Calculated properties

HfZrSi2O8 (Pm), neutral v_Si center (site 2 of 2), supercell of 24 atoms by DFT (PBE) -> computed widest gap near the Fermi level 3.501 eV, computed gap between filled and empty levels 0.081 eV
InAlPAs (R3m), Hg_In center, substitution level 1/7 by revTPSS -> computed widest gap near the Fermi level 1.283 eV, computed gap between filled and empty levels 0.000 eV
Hf3ZrO8 (Pmm2), neutral v_Hf center (site 2 of 2), supercell of 24 atoms by DFT (PBEsol) (remark: doubtful) -> computed widest gap near the Fermi level 3.889 eV
MgZnO2 (P3m1), neutral Mg_i center, supercell of 32 atoms by DFT (PBE) -> computed widest gap near the Fermi level 1.014 eV, computed gap between filled and empty levels 0.674 eV; vs lab value: Mg0.5Zn0.5O (alloy): band gap 4.5 eV (film, metastable solid solution)
Na4HgP2 (R-3m), As_P center, substitution level 1/8 by HSE06 hybrid DFT -> computed widest gap near the Fermi level 1.577 eV, computed gap between filled and empty levels 1.577 eV
Mg2ZnO3 (P-3m1) by HSE06@PBE -> computed widest gap near the Fermi level 4.992 eV, computed gap between filled and empty levels 4.992 eV
double perovskite Ba2AgO6I, Cl_I center, substitution level 1/4 by DFT (PBE) (remark: doubtful: the k-points may have missed a band edge, or a crossing of bands) -> computed widest gap near the Fermi level 0.411 eV
3C-SiC (F-43m) by DFT (PBE) -> computed widest gap near the Fermi level 1.370 eV, computed gap between filled and empty levels 1.370 eV; vs lab value: band gap 2.2 eV (3C, bulk)
K2RbCl3 (I4/mmm) by HSE06 hybrid DFT -> computed widest gap near the Fermi level 6.430 eV, computed gap between filled and empty levels 6.430 eV
HfSiO4 (F-43m), Ga substituting for Si, 1 in 4 by r2SCAN meta-GGA -> computed widest gap near the Fermi level 5.152 eV, computed gap between filled and empty levels 0.000 eV; vs lab value: undoped HfSiO4 (amorphous): band gap 6.0 eV
Mg2SnGeO6 (R3) by r2SCAN meta-GGA -> computed widest gap near the Fermi level 2.954 eV, computed gap between filled and empty levels 2.954 eV
SiGe (P3m1) by r2SCAN meta-GGA -> computed widest gap near the Fermi level 0.731 eV, computed gap between filled and empty levels 0.731 eV; vs lab value: Si0.5Ge0.5 (alloy, amorphous): optical gap 1.45 eV (film, hydrogenated a-Si,Ge:H, about 50 at.% Ge, glow discharge, Tauc plot)
GaSe, As_Se center in a sheet, 25% As substitution by PBE+D3(BJ) -> computed widest gap near the Fermi level 1.012 eV, computed gap between filled and empty levels 0.000 eV
BiAuO3 (Ama2), N substituting for O (1-fold site), 16.7% N by r2SCAN meta-GGA -> computed widest gap near the Fermi level 0.678 eV, computed gap between filled and empty levels 0.000 eV
Mg6CdZnO8 (P2/m) by WC -> computed widest gap near the Fermi level 2.741 eV, computed gap between filled and empty levels 2.741 eV
GaAl5P3As3 (P3m1) by B3LYP -> computed widest gap near the Fermi level 2.534 eV, computed gap between filled and empty levels 2.534 eV
InBiPBr, S_Br center in a sheet, +2% in-plane biaxial strain, 25% S doping by DFT (PBEsol) -> computed widest gap near the Fermi level 0.430 eV, computed gap between filled and empty levels 0.000 eV
LaScTa2O8 (Cm), neutral v_O center (site 1 of 8), supercell of 24 atoms by DFT (PBE) -> computed widest gap near the Fermi level 2.625 eV, computed gap between filled and empty levels 0.762 eV
GeSnSSe (R3m), neutral v_Se center, supercell of 28 atoms by rev-vdW-DF2 -> computed widest gap near the Fermi level 0.568 eV, computed gap between filled and empty levels 0.000 eV
hexagonal MoTe2, ε_biaxial = +2%, strain plane (0001) by vdW-DF-cx -> computed widest gap near the Fermi level 0.610 eV, computed gap between filled and empty levels 0.610 eV; vs lab value: MoTe2 (P63/mmc): band gap 0.85 eV (ionic gate spectroscopy)
Ge3Si3N8 (Imm2) by HSEsol -> computed widest gap near the Fermi level 3.250 eV, computed gap between filled and empty levels 3.250 eV
MoS2, Re substituting for Mo in a sheet, 25% Re by TPSS -> computed widest gap near the Fermi level 1.737 eV, computed gap between filled and empty levels 0.000 eV
Ge3Si2 (R-3m), neutral Ge_Si center (next to 4 Ge), supercell of 30 atoms by DFT (PBE) (remark: doubtful) -> computed widest gap near the Fermi level 0.516 eV, computed gap between filled and empty levels 0.516 eV; vs lab value: Si0.4Ge0.6 (alloy, amorphous): optical gap 1.53 eV (film, hydrogenated (about 10 at.% H), E04 gap (absorption 10^4 cm-1), photothermal deflection spectroscopy)
zinc-blende GeC (F-43m), P substituting for C, 1 in 16 by HSE06 hybrid DFT -> computed widest gap near the Fermi level 1.563 eV, computed gap between filled and empty levels 0.000 eV
GaAl7N8 (Cm), neutral v_Al center (site 6 of 7), supercell of 32 atoms by r2SCAN meta-GGA (remark: doubtful) -> computed widest gap near the Fermi level 2.029 eV
HfZrO4 (I41/a) by HSE06@PBE -> computed widest gap near the Fermi level 6.308 eV, computed gap between filled and empty levels 6.308 eV
Ge2SnSiO8 (P1), neutral v_O center (site 7 of 8), supercell of 36 atoms by PBEsol+D3(BJ) -> computed widest gap near the Fermi level 3.113 eV, computed gap between filled and empty levels 3.113 eV
xenotime YPO4, neutral v_O center, supercell of 36 atoms by r2SCAN meta-GGA -> computed widest gap near the Fermi level 4.565 eV, computed gap between filled and empty levels 4.565 eV; vs lab value: undoped YPO4 (I41/amd): band gap 8.1 eV
WMoSe4 (C2/m), neutral Mo-on-W antisite, 24-atom cell by r2SCANh -> computed widest gap near the Fermi level 1.526 eV, computed gap between filled and empty levels 1.526 eV; vs lab value: Mo0.5W0.5Se2 (monolayer, P63/mmc): optical gap 1.65 eV (monolayer, 12 K, photoluminescence)
Ta2O5 (Cmmm), neutral Cu interstitial, under +1.5% of biaxial strain in the (001) plane, 42-atom cell by DFT-LDA -> computed widest gap near the Fermi level 1.121 eV, computed gap between filled and empty levels 0.000 eV; vs lab value: undoped Ta2O5 (phase not stated): band gap 4.2 eV (300 K)
rock-salt MgS, neutral v_S center, supercell of 32 atoms by HSE06@PBE -> computed widest gap near the Fermi level 1.988 eV, computed gap between filled and empty levels 1.988 eV
Hf2ZrSe6 (C2/m) by HSE06@PBE -> computed widest gap near the Fermi level 1.243 eV, computed gap between filled and empty levels 1.243 eV